{"compound": "zinc-blende GaAs", "system": "+4.5% uniaxial strain along [110]", "experiment": "unstrained GaAs (F-43m): highest zone-centre phonon 267.5 cm⁻¹ (zone-centre TO phonon)", "method": "r²SCAN+rVV10", "remark": "without LO-TO splitting", "highest-frequency Γ mode without LO–TO splitting [cm⁻¹]": 271}
{"compound": "hafnium tin sulfide HfSnS4", "space_group": "No. 12", "method": "PBE+D3(BJ)", "a [Å]": 13.12, "unit cell dimension b [Å]": 3.624, "c lattice constant [Å]": 6.358, "calculated density [g/cm3]": 5.284, "average nearest-neighbor distance ⟨d_NN⟩ [Å]": 2.549, "angle between the a and c axes of the conventional cell [deg]": 117.8}